LDA gives a two-dimensional crystal of HfZrTaSe₆ (P312) (1L nanosheet) (remark: doubtful: it includes the strain energy of another functional's geometry) a formation enthalpy of -1.08 eV per atom. PBE+D3(BJ) predicts that InTe (P6₃/mmc) has a formation enthalpy of -0.27 eV per atom. As measured, InTe (I4/mcm) has a formation enthalpy of -17.2 kcal/mol (298 K). PBE predicts that Cu₂CdTiS₄ (I4̄2m) (remark: doubtful: it includes the strain energy of another functional's geometry) has a formation enthalpy of -0.69 eV per atom. PBE predicts that KSrCl₃ (P4/mbm) has a formation enthalpy of -2.27 eV per atom. PW91 predicts that ordered RuP₀.₅Sb₀.₅ (Pmn2₁) (remark: doubtful: it includes the strain energy of another functional's geometry) has a formation enthalpy of -0.25 eV per atom. SevenNet-l3i5 (machine-learned potential) predicts that HfZrCoNi₃Si₄ (P2) has a formation enthalpy of -0.80 eV per atom. PBEsol predicts that WMoSi4 (Cmme) has a formation enthalpy of -0.53 eV per atom. PBE gives orthorhombic Ag₃Sn (remark: doubtful: it includes the strain energy of another functional's geometry) a formation enthalpy of 0.00 eV per atom. Experiment gives Ag3Sn (Pmmn) a formation enthalpy of -18.76 kJ/mol, or -0.04862 eV/atom (298.15 K, solid-state EMF at 327-427 K). PBE predicts that ordered PbSe₀.₅Te₀.₅ (R3̄m) (remark: doubtful: it includes the strain energy of another functional's geometry) has a formation enthalpy of -0.47 eV per atom. PET-OMat-S (machine-learned potential) gives Pt₂HgTe₃ (P3̄m1) a formation enthalpy of -0.37 eV per atom. r²SCAN+SOC predicts that HfNb₂Mo₃N₆ (P6̄2m) (remark: doubtful: it includes the strain energy of another functional's geometry) has a formation enthalpy of -0.91 eV per atom. LDA gives CaFe₂PAs (I4mm) (remark: doubtful: it includes the strain energy of another functional's geometry) a formation enthalpy of -0.74 eV per atom. LDA gives Sn3PbSeS3 (P4/mmm) a formation enthalpy of -0.47 eV per atom. AM05 gives YAl₃O₆ (R3) a formation enthalpy of -3.11 eV per atom. PBEsol predicts that Mo₂WFe₃Ge₂ (Pmm2) (remark: doubtful: it includes the strain energy of another functional's geometry) has a formation enthalpy of 0.07 eV per atom. PBEsol+D3(BJ) predicts that ordered Mg₀.₁₂₅Cd₀.₃₇₅Hg₀.₂₅Zn₀.₂₅Te (C2) has a formation enthalpy of -0.19 eV per atom. AM05 predicts that Pb3Sn2SeTe4 (I4mm) (remark: doubtful: it includes the strain energy of another functional's geometry) has a formation enthalpy of -0.36 eV per atom. PBEsol gives Sr₃CuFe₂O₆ (Pmmm) a formation enthalpy of -1.98 eV per atom. r²SCAN predicts that WNi (P4/mmm) has a formation enthalpy of 0.12 eV per atom. PBE gives Na₆AgAuO₂ (Fm3̄m) a formation enthalpy of -0.75 eV per atom. r²SCAN gives ordered In₁.₅Ga₀.₅SbN (Pm) (remark: doubtful: it includes the strain energy of another functional's geometry) a formation enthalpy of 0.01 eV per atom. MACE-MPA-0 (machine-learned potential) predicts that Mo₄Re (C2/m) has a formation enthalpy of 0.03 eV per atom. PET-OMat-S+D3(BJ) (machine-learned potential) gives a two-dimensional crystal of orthorhombic CrI₂ (1L nanosheet) a formation enthalpy of -0.53 eV per atom. r²SCAN+rVV10 gives ordered Sc₀.₆Al₀.₄N (Immm) (remark: doubtful: it includes the strain energy of another functional's geometry) a formation enthalpy of -1.84 eV per atom. PBEsol gives CaHfPt₂ (Amm2) (remark: doubtful: it includes the strain energy of another functional's geometry) a formation enthalpy of -0.86 eV per atom. PBEsol predicts that a two-dimensional crystal of SnTe₅ (remark: doubtful: it includes the strain energy of another functional's geometry) has a formation enthalpy of 0.16 eV per atom. PBEsol+D3(BJ) predicts that In₂GaN₃ (P3m1) (remark: doubtful: it includes the strain energy of another functional's geometry) has a formation enthalpy of -0.35 eV per atom. MACE-MPA-0+D3(BJ) (machine-learned potential) predicts that InSb-I has a formation enthalpy of -0.04 eV per atom. In experiments on InSb (F-43m), the formation enthalpy is -30.5 kJ/mol (298.15 K). PET-OMat-S (machine-learned potential) predicts that GaAl₅As₃P₃ (Pmm2) has a formation enthalpy of -0.52 eV per atom. TPSS predicts that a two-dimensional crystal of Mg₂SnBr₆ (C2/m) (1L nanosheet) (remark: doubtful: it includes the strain energy of another functional's geometry) has a formation enthalpy of -1.38 eV per atom. PET-OMAD-S (machine-learned potential) predicts that BaGaAu4 (P6/mmm) has a formation enthalpy of -0.32 eV per atom. PET-OMAD-S (machine-learned potential) gives LiAsSe₂ (C2/m) a formation enthalpy of -0.55 eV per atom.